Calculated properties

Compound & Space group & Case & Functional & Remark & Result & experiment \\
\hline
Pb4S3Te & Amm2 & - & r²SCAN & - & theoretical smallest direct gap 0.715 eV & - \\
cubic perovskite SrSiO3 & - & - & MS2 & - & theoretical smallest direct gap 3.909 eV & - \\
half-Heusler YNiBi & F-43m & -2% (001) biaxial strain & GW (G₀W₀@PBE) & - & theoretical smallest direct gap 0.992 eV & - \\
C14H24Pb2 & C2/m & - & M05-2X & - & theoretical smallest direct gap 8.167 eV & - \\
rhombohedral MgPb5Se6 & R32 & - & DFT-LDA & - & theoretical smallest direct gap 1.231 eV & - \\
tetragonal Ag2CdGeTe4 & I-42m & - & HSE & - & theoretical smallest direct gap 0.531 eV & - \\
monoclinic C8H4N2S2 & P21/c & pressure: 2 GPa & HSE06+D3(BJ) & - & theoretical smallest direct gap 3.633 eV; hole mass (harmonic mean over directions) 1.873 m_e & - \\
trigonal Cd2Be4Se3Te3 & P3m1 & - & HSE & - & theoretical smallest direct gap 1.282 eV; hole mass (harmonic mean over directions) 0.393 m_e & - \\
triclinic C10H20N6NiO8S2 & P-1 & pressure: 2 GPa & DSH & - & theoretical smallest direct gap 7.029 eV & - \\
monoclinic CdPb2SnTe3S & Pm & - & HSE & - & theoretical smallest direct gap 0.849 eV & - \\
trigonal Cd6SSeTe4 & P3m1 & - & PBE0 & - & theoretical smallest direct gap 1.677 eV & - \\
monoclinic Sr2PbB3P3O15 & C2 & under uniaxial strain of +1% in the [100] direction & r2SCAN+rVV10 & - & theoretical smallest direct gap 5.813 eV & - \\
orthorhombic GaSc3N4 & Imm2 & - & HSE & - & theoretical smallest direct gap 2.403 eV & - \\
monoclinic BaPbHgO2I2 & Cm & - & HLE17 & - & theoretical smallest direct gap 3.166 eV & - \\
In2SeS & - & ultrathin sheet & r²SCAN & - & theoretical smallest direct gap 2.136 eV & - \\
triclinic C14H4S12 & P-1 & - & HISS & - & theoretical smallest direct gap 2.423 eV & - \\
Al4CO4 & Cmc21 & +4.5% shear strain between [010] and [100] & DD-RSH-CAM & - & theoretical smallest direct gap 6.591 eV; median energy of the optical transitions 12.20 eV & - \\
monoclinic Na2LaSbTe3S & Pm & - & HSE & - & theoretical smallest direct gap 2.023 eV; hole mass (harmonic mean over directions) 0.457 m_e & - \\
hexagonal TiSiC2 & P63mc & under uniaxial strain of -0.75% in the [11-20] direction & mBJ & - & theoretical smallest direct gap 1.750 eV & - \\
monoclinic Ca2HfSnPN3 & Pm & - & HSE & doubtful & theoretical smallest direct gap 0.319 eV & - \\
trigonal Al6Te2Se3S & P3m1 & +1% (0001) biaxial strain & GLLB-SC & - & theoretical smallest direct gap 2.796 eV & - \\
face-centered cubic Ar & - & pressure: 3 GPa & DFT-LDA & - & theoretical smallest direct gap 8.902 eV & Ar (Fm-3m) at ambient pressure: band gap = 14.2 eV (exciton series limit in absorption and reflection) \\
triclinic C12H14N4O6Zn & P-1 & - & evGW0@r2SCAN & - & theoretical smallest direct gap 5.894 eV & - \\
monoclinic C16H6S6 & C2/c & - & HSE06+D3(BJ) & - & theoretical smallest direct gap 2.426 eV; hole mass (harmonic mean over directions) 1.292 m_e & - \\
orthorhombic Cd2PtO4 & Cmmm & constrained to the Ca2PtO4 lattice & PBE0-1/3 & doubtful & theoretical smallest direct gap 3.541 eV & - \\
C20H8Cl4N2 & P21/c & at 1 GPa & HLE16 & - & theoretical smallest direct gap 0.620 eV & - \\
Li2MgBeN2 & R3m & - & DFT-LDA & - & theoretical smallest direct gap 3.012 eV & - \\
triclinic C10H10Cl2HgN6O2 & P-1 & pressure: 0.5 GPa & HSE06+D3 & - & theoretical smallest direct gap 3.783 eV & - \\
Zn2HgSe2Te & Cm & - & TPSSh & - & theoretical smallest direct gap 1.118 eV & - \\
rhombohedral TiPt2S3Se3 & R3 & constrained to the TiSn2S3Se3 lattice & HSE & - & theoretical smallest direct gap 1.686 eV & - \\
LiNbO3-type ZnGeO3 & R3c & - & r2SCAN+D3(BJ) & - & theoretical smallest direct gap 2.373 eV & - \\
Ag2VPO6 & C2/m & +2% biaxial strain in the (100) plane & HSE & - & theoretical smallest direct gap 3.468 eV; energy relative to the unstrained cell 5.167 meV/atom; mean in-plane stress, positive in tension 3.487 GPa & - \\